How well do first-principles methods describe Ba2CaMoO6 (I4/m)?

Lattice constant a: calculated: DFT (PBEsol) 5.867 Å; DFT-LDA 5.811 Å; DFT (PBE) 5.952 Å; r2SCAN meta-GGA 5.917 Å | experiment: 5.901 Å (tetragonal tilted double perovskite (a0a0c-), 10 K, TOF neutron powder diffraction)
Lattice constant c: calculated: DFT (PBEsol) 8.397 Å; r2SCAN meta-GGA 8.429 Å; DFT (PBE) 8.501 Å; DFT-LDA 8.335 Å | experiment: 8.393 Å (tetragonal tilted double perovskite (a0a0c-), 10 K, TOF neutron powder diffraction); 8.388 Å (tetragonal tilted double perovskite (a0a0c-), 100 K, synchrotron X-ray powder diffraction)